Ge7Si in Cm
functional: HSE06
calculated band gap: 0.88 eV

InSr4Zn in #123
functional: HSE06
remark: doubtful: it includes the strain energy of another functional's geometry
formation energy: -0.21 eV per atom

O8Sr6Ti in #225
functional: r2SCAN
lowest optical phonon at the zone centre (negative if imaginary): 72.66 cm⁻¹
mean lattice thermal conductivity at 300 K: 4.178 W/(m K)
mean lattice thermal conductivity at 300 K with a single isotope of each element: 4.189 W/(m K)

AlIrMgZr in #216
functional: evGW0@r2SCAN
calculated smallest direct gap: 1.645 eV

AsCs4Na2P in #187
functional: PET-OMat-S+D3(BJ) (machine-learned potential)
volume: 39.1 Å³ per atom

Co3Ni in #221
functional: OFR2
volume: 10.4 Å³ per atom

SrZn3O4 in Pm-3m
functional: vdW-DF-C09
Poisson's ratio (Hill average): 0.270
longitudinal speed of sound in a polycrystal: 6.370 km/s
transverse speed of sound in a polycrystal: 3.578 km/s
elastic Debye temperature: 519.3 K

MgMo2Si2 in #127
functional: PBEsol+DMFT
largest lasting moment of a d shell in the paramagnet: 0.060 μB
largest instantaneous moment of a d shell: 1.679 μB
mass enhancement of the quasiparticles: 1.090

Sc2PtAg in P4/mmm
functional: TM
formation energy: -0.69 eV per atom

MoS4W in #160
functional: GFN1-xTB (tight binding)
remark: doubtful: it relaxed to a cell whose proportions differ from the given one's by over 8%
lowest optical phonon at the zone centre (negative if imaginary): 26.02 cm⁻¹

Ba2InPO6 in Fm-3m, +2.25% biaxial strain in the (001) plane, other dimensions held
functional: HSE06
lowest optical phonon at the zone centre (negative if imaginary): 129.5 cm⁻¹

MgNZr3 in #47, uniaxial [100] strain of -3.6%, laterally clamped
functional: PBEsol
remark: without LO-TO splitting
highest zone-center phonon frequency: 616 cm⁻¹

AlBa2Rh2 in #166
functional: SevenNet-0 (machine-learned potential)
elastic constant C11: 57.10 GPa
elastic constant C12: 22.05 GPa
elastic constant C13: -0.02 GPa
elastic constant C33: 1.01 GPa
elastic constant C44: 0.01 GPa

AlIr2TiY in #119
functional: MACE-MPA-0 (machine-learned potential)
remark: without LO-TO splitting
highest zone-center phonon frequency: 326 cm⁻¹

F2H5N in #44
functional: HSE06+D3
calculated smallest direct gap: 9.046 eV

SnSb2Te4 in R-3m, -1.2% biaxial strain in the (0001) plane
functional: LDA
volume: 30.8 Å³ per atom
lab value: unstrained SnSb2Te4 (R-3m): volume 31.94 Å³/atom (diffraction)

Mg2SSe in #166, (0001)-plane biaxial strain: -1%
functional: optB88-vdW
calculated smallest direct gap: 2.769 eV

KLiCdSe2 in I-4m2
functional: PET-OMAD-S (machine-learned potential)
bulk modulus: 24 GPa

Be4Se3O in P-43m, +1% uniaxial strain along [110]
functional: N12
static dielectric constant: 8.4

Al7P2Sb5 in R3m
functional: r2SCAN
formation energy: -0.33 eV per atom

CdS3Zn2 in #186
functional: LDA
volume: 20.5 Å³ per atom

half-Heusler AsCoTi
functional: HSE06
calculated smallest direct gap: 2.692 eV

GaAlS3 in Cc, +0.5% uniaxial strain along [001]
functional: PBEsol
lowest optical phonon at the zone centre (negative if imaginary): 73.12 cm⁻¹
mean electronic relative permittivity: 5.670
long-wavelength refractive index (mean over directions): 2.381

Ga2Te5 (digallium pentatelluride) in #87, uniaxially strained by +0.75% along [100]
functional: LDA
lowest optical phonon at the zone centre (negative if imaginary): 61.83 cm⁻¹

orthorhombic tridymite (SiO2) in C2221
functional: Tersoff (force field)
volume: 15.7 Å³ per atom
lab value: volume 15.08 Å³/atom (diffraction)

Bi4La4NiPt3 in #215
functional: HSE06
remark: doubtful: it includes the strain energy of another functional's geometry
energy of mixing from LaNiBi and LaPtBi in the F-43m structure: 12.86 meV/atom

GeSi3 in #10
functional: LDA
lowest optical phonon at the zone centre (negative if imaginary): 70.20 cm⁻¹

Al4Bi3Sb in #215
functional: PBEsol
shear modulus (Hill average): 23.63 GPa
Young's modulus (Hill average): 60.24 GPa
elastic constant C11: 66.31 GPa
elastic constant C12: 33.63 GPa
elastic constant C44: 30.26 GPa
Poisson's ratio (Hill average): 0.275

In4SSeSn2 in #82
functional: PET-OMAD-S (machine-learned potential)
shear modulus (Hill average): 13.62 GPa
Young's modulus (Hill average): 36.68 GPa
highest zone-centre vibration of the computed cell: 218.1 cm⁻¹
energy of mixing from In2SnSe and In2SnS in the I-42d structure: 0.262 meV/atom
Poisson's ratio (Hill average): 0.347
longitudinal speed of sound in a polycrystal: 3.300 km/s

Ca3MgF8 in Immm
functional: PBEsol
remark: without LO-TO splitting
highest zone-center phonon frequency: 461 cm⁻¹

Ga2AlP3 in I-4m2
functional: evGW0@r2SCAN
calculated smallest direct gap: 2.646 eV

AgCuLa2 in #123
functional: HSE06
bulk modulus: 50 GPa